GeO8Zr3 in I-42m, +2% biaxial strain parallel to (110), zero out-of-plane strain by hybrid DFT (HSE06) → theoretical lowest direct band-gap energy E_dir 5.791 eV
Ti5Zn intermetallic in P4/mmm by DFT (PBEsol) → density of states within about 0.2 eV of the Fermi energy 1.377 states/eV per atom, G_VRH 40.03 GPa, VRH Young's modulus 107.6 GPa, elastic tensor component C11 168.0 GPa, elastic tensor component C12 63.86 GPa, elastic tensor component C13 107.3 GPa
Hg2Zn3S3Se2 in R3m by PET-MAD-S 1.6 (machine-learned potential) → V/N 23.3 Å³/atom
Zr2TaN3 (zirconium tantalum nitride) in Immm, at the lattice parameters of Zr2VN3 by r²SCAN-L → density of states within about 0.2 eV of the Fermi energy 0.360 states/eV per atom
S2Se4Zr3 in P-3m1 by DFT (LDA) → V/N 22.8 Å³/atom
AlGa3Te6 in P1 by TPSSh → theoretical band gap E_g 0.87 eV
SrIrNiP2 in I-4m2, on the lattice of CaIrNiP2 by DFT (PBEsol) → ab-plane electron-phonon resistivity at 300 K 66.25 micro-ohm cm, phonon-induced electrical resistivity in the c direction at 300 K 27.70 micro-ohm cm, electron-phonon coupling constant λ 0.521, electronic mean free path at T = 300 K 4.656 nm
Sc2ZnAg intermetallic in Fm-3m by DFT (r2SCAN) → calculated density 5.666 g/cm³, mean nearest-neighbor separation 2.926 Å, lattice constant a 6.757 Å, average of the 8 shortest interatomic distances from the Ag site 2.926 Å
tau-AlMn in P4/mmm, +1% [100] uniaxial strain by HISS (remark: doubtful) → V/N 16.5 Å³/atom
1T-Se2Ti, +2.4% [1-100] uniaxial strain by DFT (r2SCAN) → density of states within about 0.2 eV of the Fermi energy 0.223 states/eV per atom, ⟨v_F⟩ 2.970 10⁵ m/s
W5Mo intermetallic in P4/mmm by DFT (PBEsol) → density of states within about 0.2 eV of the Fermi energy 0.496 states/eV per atom
Ti4ZnInO2 (titanium zinc indium oxide) in P-6m2, -1.2% (10-10) biaxial strain by PBEsol+DMFT → largest lasting magnetic moment of any d shell in the paramagnetic regime 0.216 μ_B, maximum instantaneous local moment of a d shell 1.638 μ_B, quasiparticle mass renormalization 1.283
ordered InAl0.5Ga0.5Se3 in P1 by DFT (PBEsol) (remark: doubtful) → direction-averaged optical dielectric constant 8.110, long-wavelength index of refraction (isotropic average) 2.848
Na3Ag3Sb2 in R-3m by DFT (r2SCAN) → lowest zone-center optical phonon frequency (negative if imaginary) 42.69 cm⁻¹
IrPt4 intermetallic in I4/m, -2% [110] uniaxial strain by MACE-MPA-0 (machine-learned potential) → lowest zone-center optical phonon frequency (negative if imaginary) 89.53 cm⁻¹
In2GaP3 in P3m1 by GFN1-xTB (tight binding) → V/N 24.9 Å³/atom
ordered MgSn0.5Si0.5P2 in I-4 by MACE-MPA-0 (machine-learned potential) → ΔH_f -0.39 eV atom⁻¹
Li2ScBiTe4 (lithium scandium bismuth telluride) in P2/m by SCAN (remark: doubtful) → electron band mass 0.67 mₑ
ordered In0.25Al0.75N in Amm2, +1.5% (001) biaxial strain by TASK → theoretical lowest direct band-gap energy E_dir 3.108 eV
PbF4 (lead fluoride) in I4/mmm, +1% (001) biaxial strain by HSE06@PBE → theoretical band gap E_g 3.69 eV
MnIrCoGe (manganese iridium cobalt germanide) in F-43m, at 12 GPa by v2-sregTM → magnetic moment per atom 1.25 Bohr magnetons per atom
BaSr2Cd2O5 (barium strontium cadmium oxide) in C2/m by PBEsol+D3 → theoretical lowest direct band-gap energy E_dir 1.732 eV
YTiMoIr2 intermetallic in I-4m2 by PET-OMat-S (machine-learned potential) → ΔH_f -0.59 eV atom⁻¹
SrLaPd2 intermetallic in P4/mmm by DFT (PBEsol) → room-temperature resistivity 18.4 micro-ohm cm
Ca2ZnAsSb in Cmc21 by HISS+SOC → theoretical lowest direct band-gap energy E_dir 1.271 eV
HfTaZrSi6 in P2 by DFT (r2SCAN) → average of the 10 shortest interatomic distances from the Zr site 2.776 Å
Tl2PdHgCl6 (thallium palladium mercury chloride) in C2/m, [001], [010] shear strain component = +4.5% by hybrid DFT (HSE06) → theoretical lowest direct band-gap energy E_dir 2.924 eV
Zr2Al intermetallic in I4/mcm by hybrid DFT (HSE06) (remark: without LO-TO splitting) → highest optical phonon frequency at Γ 363 cm⁻¹
VNi2Ag intermetallic in P4/mmm by PET-OMat-S (machine-learned potential) → V/N 13.1 Å³/atom
Sc2AgCu intermetallic in Cmcm by PET-OMat-S (machine-learned potential) → G_VRH 28.45 GPa, VRH Young's modulus 76.34 GPa, polycrystalline Poisson's ratio ν (Hill average) 0.342, longitudinal wave velocity of the polycrystalline aggregate 4.526 km s⁻¹, polycrystalline transverse sound velocity 2.220 km s⁻¹, elastic Debye temperature θ_D 279.2 K
antiperovskite AlCTi3 by DFT (PBEsol) → density of states within about 0.4 eV of the Fermi energy 0.654 states/eV per atom, G_VRH 108.6 GPa, VRH Young's modulus 266.7 GPa, elastic tensor component C11 347.7 GPa, elastic tensor component C12 71.67 GPa, elastic tensor component C44 92.39 GPa; vs experimental value: shear modulus 83.4 GPa (powder), Young's modulus 208.9 GPa (powder)
CdHgMg2Te6Zn2 in P2, +1.2% (001) biaxial strain by hybrid DFT (HSE06) → V/N 29.5 Å³/atom